compound	space group	case	experiment	method	result
LiPdVO4	Imma, orthorhombic	-	-	PBE+U	lattice constant a 5.603 Å; lattice constant b 5.641 Å; lattice constant c 12.22 Å
ordered BaZr0.5Ti0.5O3	P4/mmm, tetragonal	at a pressure of 4 GPa	-	DFT-LDA	lattice constant a 4.036 Å; lattice constant c 8.004 Å; density 6.493 g/cm³; mean distance to the nearest neighbour 2.138 Å; shortest distance from Zr to its first shell of neighbours 2.018 Å; longest distance from Zr to its first shell of neighbours 2.094 Å
ε-AuSn2	-	ε_biax = -1.5% in the (001) plane	AuSn2 (Pbca): a = 6.898, b = 7.011, c = 11.773 Å (diffraction, on the paper's own axes); unstrained AuSn2 (ε, orthorhombic, Pbca): density 10.07 g/cm³	DFT (PBE)	lattice constant a 6.945 Å; lattice constant b 7.053 Å; lattice constant c 12.36 Å; density 9.532 g/cm³; mean distance to the nearest neighbour 2.770 Å; shortest distance from Au to its first shell of neighbours 2.766 Å
ZrTi2Si3O12	P1, triclinic	-	-	DFT (PBEsol)	lattice constant a 5.425 Å; lattice constant b 5.864 Å; lattice constant c 9.277 Å; density 2.610 g/cm³; mean distance to the nearest neighbour 1.683 Å